DFT results

Compound; Space group; System; experimental value; Method; Remark; Result
Cu12WZn2; C2/m; -; -; DFT-r2SCAN; -; "theoretical density 9.793 g cm⁻³; nearest-neighbor distance averaged over all atoms 2.516 Å; unit-cell edge length a 4.442 Å; unit-cell parameter b 7.893 Å; c 10.47 Å; cell angle beta (conventional cell) 95.71 degrees"
MgN5Ti4(0 0 1) slab; Immm; film 22.4 angstroms in thickness; -; r2SCAN+rVV10; -; electron work function 3.26 eV
Au2In2Sn; P-3m1; -; -; DFT-r2SCAN; -; D(E) averaged from about 0.4 eV below to about 0.4 eV above E_F 0.411 states/eV per atom
CoHfRuSc(1 1 0) slab; P4mm; film 6.7 angstroms in thickness; -; DFT-r2SCAN; -; net magnetization 0.21 μ_B/atom
Ni4Zn(1 0 1) slab; I4/m; film 8.9 angstroms in thickness; -; DFT-r2SCAN; -; "nearest-neighbor distance averaged over all atoms 2.393 Å; separation of the film's two opposite outermost atomic planes 7.984 Å; minimum atomic pair distance r_min 2.347 Å"
hexagonal delafossite CuO2Sc; -; iridium replacing copper, 1-in-8 replacement; -; vdW-DF-cx; doubtful: it includes the strain energy of another functional's geometry; energy of substitution 3.03 eV
Pb4Se4SnTe(0 1 0) slab; Cm; film 6.5 angstroms in thickness; bulk Pb4Se4SnTe (alloy, Fm-3m): band gap = 0.14 eV (300 K, handbook value); DFT-HSE06; -; computed E_gap 0.96 eV
Pb4S4SeSn; Imm2; -; -; DFT-r2SCAN; -; enthalpy of formation -0.63 eV per atom
Ba2LaO6Ta; R-3; cobalt replacing tantalum, 1-in-4 replacement; -; DFT-PBEsol; -; "net magnetic moment of the simulation cell (spin only) 2 μ_B; largest local spin magnetic moment μ_spin 1.353 μ_B"
Cu2ZnSiSe4; Pmn21; Nb substituting for Si, 1 in 4; -; vdW-DF2; doubtful: it includes the strain energy of another functional's geometry; energy of substitution -0.67 eV
Pt3Se5Te; R3; two-dimensional crystal, layer count 2; -; DFT (LDA); doubtful; CBM depth below vacuum 5.01 eV
AlV3Zr2; R-3m; neutral missing vanadium atom, 24-atom supercell; -; mBEEF; -; D(E) averaged from about 0.4 eV below to about 0.4 eV above E_F 1.312 states/eV per atom
Bi3CuTi2; P-4m2; -; -; DFT-r2SCAN; -; "unit-cell edge length a 3.920 Å; c 8.467 Å"
TiNb4C4; I4/m; (001) surface, 6.7 Å film; -; HSE12s; -; computed E_gap 0.00 eV
Au3Zn; Pm-3m; -; -; DFT-r2SCAN; -; D(E) averaged from about 0.4 eV below to about 0.4 eV above E_F 0.310 states/eV per atom
PdTa3(1 0 0) slab; Cmmm; film 8.6 angstroms in thickness; -; DFT-r2SCAN; -; computed E_gap 0.00 eV